Simulation summary

BaTiSe$_3$ in P6$_3$/mmc
functional: optPBE-vdW
remark: doubtful
average DOS within approximately ±0.2 eV of the Fermi level: 0.388 states/eV per atom

C9H5N in P-1, at 1 GPa
functional: rVV10
remark: doubtful
m$_e$*: 2.40 m_0

La$_4$Pb$_2$O in I4/mmm, -3.6% uniaxial strain along [100]
functional: r2SCAN meta-GGA
volume: 30 Å³/atom

Zn$_2$AlPN$_4$ in I-4
functional: HSE06 hybrid DFT
calculated minimum vertical band gap: 5.035 eV

Ga3Sn2 in R-3m
functional: BLYP
average DOS within approximately ±0.2 eV of the Fermi level: 0.450 states/eV per atom

SrCaTi4O10 in P1, -3% biaxial strain in the (100) plane, other dimensions held
functional: HSE06 hybrid DFT
calculated VBM–CBM gap: 4.5 eV

Pb$_6$SSe$_4$Te in P3m1, +2.4% biaxial strain in the (0001) plane
functional: N12
volume: 30 Å³/atom

skippenite (Bi$_2$Se$_2$Te), +3.6% uniaxial strain along [0001], other dimensions held
functional: HSE06+D3
calculated VBM–CBM gap: 1.5 eV
expt.: unstrained Bi2Se2Te (alloy, R-3m): band gap 0.25 eV (ARPES at 10-80 K)

ordered SnS$_{0.4}$Se$_{0.4}$Te$_{0.2}$ in R3m
functional: PET-OMat-S (machine-learned potential)
minimum optical phonon frequency ω$_{min}$ at the Γ point (imaginary modes negative): 17.65 cm-1

ordered Mg$_{0.75}$Zn$_{0.25}$O in Cmmm
functional: HSE06 hybrid DFT
remark: doubtful
m$_h$* (harmonic average over directions): 1.501 m_0

Cr$_4$MoN$_3$ in P6$_3$/mmc
functional: r2SCAN meta-GGA
average DOS within approximately ±0.4 eV of the Fermi level: 0.497 states/eV per atom
largest local spin magnetic moment μ$_{spin}$: 2.661 μB

Li$_2$AgAsSeS$_3$ in Cm, +1.2% biaxial strain in the (100) plane
functional: MACE-MPA-0 (machine-learned potential)
volume: 23 Å³/atom